Benchmark for Tl2CaO4 (Cmcm)

### Volume
| source | value | notes |
|---|---|---|
| r2SCAN meta-GGA | 13.86 Å³/atom | calculated |
| measured | 13.72 Å³/atom | diffraction |